Calculated properties

Compound	Symmetry	Theory	Result	experiment
CeTh2O6	Immm	DFT (r2SCAN)	calculated band gap 2.16 eV	-
SrPdH2	P4/mbm	DFT (r2SCAN)	phonon-limited resistivity at 300 K along the best direction in r2SCAN 14.83 μΩ cm; ratio of the highest to the lowest resistivity by direction in r2SCAN 2.97; phonon-limited resistivity at 77 K by Ziman's formula in r2SCAN 4.70 μΩ cm; rise of the phonon-limited resistivity with temperature at 300 K in r2SCAN 0.445 % per K; Drude lifetime of the electrons at 300 K in r2SCAN 23.2 fs; plasma energy in r2SCAN 2.82 eV	-
SrGaGe	P-6m2	DFT (r2SCAN)	volume 24.9 Å³ per atom	-
NaTaO$_{3}$ (sodium tantalate)	Imma	r²SCAN+rVV10	volume 11.7 Å³ per atom	NaTaO3 (Pnma): volume 11.74 Å³/atom (diffraction)
alpha-bismuth trifluoride	-	DFT-PBE	calculated band gap 3.95 eV	-
LiGaSeS	Cc	hybrid DFT (HSE06)	volume 21.6 Å³ per atom	-
SrCuI$_{3}$	I-4m2	hybrid DFT (HSE06)	calculated least direct gap 2.30 eV; density 4.44 g/cm³; energy above competing phases 117 meV/atom	-
RbCuTeO$_{3}$	P2$_{1}$/m	DFT (r2SCAN)	net moment 0.00 μB per atom	-
YRuOsSb	P4/nmm	r²SCAN+rVV10	calculated band gap 0.00 eV	-
MgRhTe	F-43m	DFT (r2SCAN)	volume 20.0 Å³ per atom	-
TmOs$_{3}$B$_{2}$	P6/mmm	DFT (r2SCAN)	energy of formation -0.40 eV per atom	-
Mg4Cd2In2Te	P-3m1	DFT (r2SCAN)	density 5.19 g/cm³; energy above competing phases 226 meV/atom; cohesive energy 1.88 eV/atom; states at Fermi level 0.39 per eV per atom	-